compound; space group; case; functional; remark; result; expt.
Nb₃CN₂; Amm2, No. 38; -; PBE; -; E_f -0.85 eV atom⁻¹; -
In; P63/mmc; (0001) surface, 8.3 Å film; r2SCAN+rVV10; -; surface formation energy 0.46 J m⁻²; In (I4/mmm): mean surface energy = 0.6 J/m²
TaSiC₂; P6₃mc, No. 186; (10-10) surface, 13.9 Å slab; PBEsol; -; surface formation energy 1.71 J m⁻²; -
trirutile MgTa₂O₆; -; (001) surface, 18.4 Å slab; PBEsol; -; ionization potential (IP) 7.49 eV; -
B2AsSb; R3m; Ge substituting for Sb, 1 in 7; revPBE+D3(BJ); -; energy of substitution -0.24 eV; -
ScInN₂; P2/m, No. 10; neutral vacant indium site (site 2 of 2), 24-atom simulation cell, with respect to the elemental phases; PET-OMat-S (machine-learned potential); -; defect formation energy 4.30 eV; -
Zr₂TeSe₃; -; free-standing 2D crystal; RPBE; -; theoretical band gap 0.00 eV; -
orthorhombic ZnGeN2; Pna21; (100) surface, 8.1 Å film; LDA; -; "average distance from each atom to its closest neighbor 1.826 Å; distance between the top and bottom atomic planes of the slab 6.498 Å; separation of the closest pair of atoms 1.759 Å"; -
HfTiO₄; Cm, No. 8; neutral vacant oxygen site (next to 3 Ti), 36-atom simulation cell, with respect to the elemental phases; PBE; -; defect formation energy 4.82 eV; -
MgZr; R-3m, No. 166; -; PET-OMat-S (machine-learned potential); -; E_f 0.07 eV atom⁻¹; -
hexagonal V₅Si₃; -; neutral vacant silicon site, 32-atom simulation cell, V-rich chemical potentials; r²SCAN; doubtful: it includes the strain energy of another functional's geometry; defect formation energy 2.55 eV; -
collapsed tetragonal CaFe2As2; I4/mmm; (101) surface, 7.3 Å film; PBE; doubtful; work function φ 4.56 eV; CaFe2As2 (122-type iron arsenide, I4/mmm): work function = 2.7 eV ((001) face, photoemission spectroscopy)
Cu₆GaSn; P-6m2, No. 187; neutral gallium on the copper site (site 1 of 2), 24-atom simulation cell, with respect to the elemental phases; PBEsol; doubtful; defect formation energy 0.10 eV; -
Ge2Si3; C2/m; (110) surface, 7.7 Å film, hydrogen-capped; PBEsol; -; E_vac − E_CBM 3.38 eV; -
WMo₂C₃; P-6m2, No. 187; niobium on the molybdenum site, sublattice concentration 1/8; r²SCAN; -; density of states within about 0.4 eV of the Fermi energy 0.235 states/eV per atom; -
tetragonal BiOCl; P4/nmm; sheet, 1 layer; LDA; -; ionization potential (IP) 7.68 eV; -
TiV₃Al₂C₂; P3m1, No. 156; -; PET-OMat-S (machine-learned potential); -; "arithmetic mean of the Voigt and Reuss shear moduli 117.3 GPa; Young's modulus E in the Hill approximation 279.9 GPa; C11 301.0 GPa; C12 68.85 GPa; C13 84.69 GPa; C33 288.2 GPa"; -
InBi₂GaO₆; R3, No. 146; -; PBE; -; cell volume per atom 13.8 Å3/atom; -
InGaAs2; P1; Zn substituting for In (site 2 of 3), 1 in 6; PBEsol; -; "unit-cell parameter a 4.107 Å; b-axis lattice constant 7.153 Å; lattice constant c 10.97 Å; doped-site bond distance d_avg, averaged over the 4 nearest neighbours 2.442 Å; relative change in volume per atom -2.544 %"; -
K4AgAuSb2; C2/m; -; HSE06; -; theoretical band gap 1.63 eV; -
Sr₂ZrRuO₆; C2/m, No. 12; -; r²SCAN; -; net magnetic moment μ 0.20 μB/atom; -
CrI₂; Cmc2₁, No. 36; free-standing 2D crystal, 2L; PBE+D3(BJ); -; ionization potential (IP) 4.40 eV; -
c-BP; -; (110) surface, 9.6 Å slab; PBE; -; theoretical min. direct gap 1.508 eV; BP (F-43m): smallest direct gap = 4.25 eV (film, photo- and electroreflectance)
HfSSe; Cm; neutral Se vacancy (site 3 of 3), 27-atom cell, from the pure elements; PBE+D3(BJ); -; defect formation energy 3.48 eV; -